Simulation summary

Within r2SCAN+rVV10, cubic intermetallic Ti$_2$VW (space group Fm-3m) is found to have an atomic volume of 15.8 Å³/atom.
Within r2SCAN+U, triclinic nickel scandium oxide (Ni$_7$Sc$_2$O$_{10}$) (space group P-1) is found to have an atomic volume of 9.9 Å³/atom.
V2P4S13 (space group P-1) was studied in r2SCAN+rVV10, where its atomic volume equals 23.3 Å³/atom. Experimentally, it has a volume of 23.14 Å³/atom (diffraction).
Within r2SCAN, monoclinic rubidium mercury carbide (Rb$_2$Hg$_3$C$_{22}$) (space group P2/m) is found to have an atomic volume of 14.2 Å³/atom.